First-principles data

hybrid DFT (HSE06) gives Hg4CdTe5 in I-4 a calculated largest gap near EF of 0.212 eV and a calculated highest occupied to lowest unoccupied eigenvalue gap of 0.212 eV. As measured, Hg4CdTe5 (alloy, F-43m) has a band gap of 0.15 eV (295 K, standard empirical value).
DFT (r2SCAN) gives a 2D slab of ZnSn3O4 in Amm2 (2L) (remark: doubtful) an ionization potential of 4.41 eV.
EAM (force field) predicts that Cu2Co5 in P3m1 has a VRH shear modulus G of 62.53 GPa, a Young's modulus E in the Hill approximation of 166.0 GPa, an elastic stiffness constant C11 of 247.3 GPa, an elastic stiffness constant C12 of 136.7 GPa, an elastic stiffness constant C13 of 93.07 GPa and an elastic stiffness constant C33 of 302.7 GPa.
TASK gives ZnMg2O3(1 0 0) surface in Cmc21 (4.9 Å thick layer) an E_vac − E_CBM of 0.77 eV.
DFT (PBEsol) gives NbTa3N4O4 in Cm a volume per atom of 13.4 Å³/atom.
DFT (LDA) predicts that Ni2MgSb(1 1 0) surface in Fm-3m (6.5 Å thick layer) has a mean density of states in a window of roughly ±0.2 eV centred on EF of 0.741 states/eV per atom.
DD-r²SCANH gives CaAlSiN3 in P21 a calculated largest gap near EF of 5.628 eV and a calculated highest occupied to lowest unoccupied eigenvalue gap of 5.628 eV. Experimentally, CaAlSiN3 (orthorhombic, Cmc21) has a band gap of 4.91 eV.
hybrid DFT (HSE06) predicts that NiRu4V3(1 0 0) surface in I4/mmm (10.5 Å thick layer) has a calculated VBM–CBM gap of 0.00 eV.
hybrid DFT (HSE06) gives Li substituting for Pd in Fe2RhPd in P4/mmm (1 in 8) (remark: doubtful: it includes the strain energy of another functional's geometry) a ΔE_sub of 1.22 eV.
DFT (PBEsol) gives Cu-site Mg (Mg_Cu) in CuNa5O2S in P4/mmm (1 out of 4) a M_tot per cell of 0.926 Bohr magnetons and a highest spin moment of any atom of 0.036 Bohr magnetons.
DFT (r2SCAN) gives a (110) slab of CoRh (thickness ≈ 9 Å, indexed as {100} in the underlying cubic cell, Al substituted for the outermost Co) a mean density of states in a window of roughly ±0.2 eV centred on EF of 0.759 states/eV per atom, an electron spin polarization in an energy window around EF of -58.45 % and a highest spin moment of any atom of 2.133 Bohr magnetons.
BLYP predicts that Ga3IrLa(1 0 0) surface in I4mm (8.6 Å thick layer) has a work function Φ of 3.30 eV.
DFT (LDA) gives RuOs2Pd4 in C2/m (remark: doubtful: it includes the strain energy of another functional's geometry) a mixing energy relative to Os3Pd4 and Ru3Pd4 in the C2/m structure of -2.778 meV atom⁻¹.
HISS predicts that Be2MgN2(10-11) surface in P-3m1 (6.8 Å thick layer) has a calculated VBM–CBM gap of 4.20 eV.
TM gives orthorhombic AlPdY a mean density of states in a window of roughly ±0.4 eV centred on EF of 0.523 states/eV per atom.
hybrid DFT (HSE06) predicts that AlNi4Fe in C2/m (remark: doubtful: it includes the strain energy of another functional's geometry) has an E_f of -0.29 eV per atom.